Calculated properties

crystal  symmetry  case  method  remark  result  expt.
Pd5Ni3  Cmm2  -  PET-OMat-S (machine-learned potential)  without LO-TO splitting  maximum zone-center phonon frequency (no LO-TO splitting) 243 cm^-1  -
YRh2Si2  I4/mmm  P = 2 GPa  PBEsol  -  electronic density of states near the Fermi level (within about 0.2 eV) 0.417 states/eV per atom  -
Ga2AlAs3  I-4m2  -  LDA  -  computed minimum vertical band gap 0.874 eV  -
ordered Mg0.5Zn0.5O  P3m1  -2.4% [11-20] uniaxial strain, lateral dimensions fixed  rigid-ion Morse (force field)  -  elastic strain energy 4.190 meV atom⁻¹; uniaxial tensile stress (negative in compression) -4.801 GPa  -
ZrSiC2  P3m1  ordered P3m1 structure with 25% unlike-atom pairs  PET-OMat-S (machine-learned potential)  -  ΔE relative to the P63mc configuration -92.95 meV atom⁻¹  -
InAl2BP4  P3m1  +1.5% uniaxial strain along [0001], other dimensions held  r2SCAN  without LO-TO splitting  maximum zone-center phonon frequency (no LO-TO splitting) 678 cm^-1  -
Li4GeO4  P-1  -  MACE-MPA-0 (machine-learned potential)  -  lowest ω_opt(Γ) (< 0 if imaginary) 98.64 cm^-1  -
HfTiSiGe  Pmm2  at 2 GPa  PBEsol  -  electronic density of states near the Fermi level (within about 0.2 eV) 0.523 states/eV per atom  -
ScTaP2Cl2  R-3m  -  PET-OMat-S (machine-learned potential)  -  V/N 18.9 Å³ per atom  -
Cu2ZnSnS4  I-42m  -0.8% uniaxial strain along [001]  MACE-MPA-0+D3(BJ) (machine-learned potential)  -  V/N 19.6 Å³ per atom  unstrained Cu2ZnSnS4 (I-4): volume = 20.02 Å³/atom (293 K, diffraction)
NiPtAgAl  P4mm  -  SevenNet-l3i5 (machine-learned potential)  doubtful: it relaxed to a cell whose proportions differ from the given one's by over 8%  ΔHf -0.18 eV/atom  -
GeS  P6_3mc  -  rev-vdW-DF2  -  V/N 25.2 Å³ per atom  GeS (Pnma): volume = 20.48 Å³/atom (diffraction)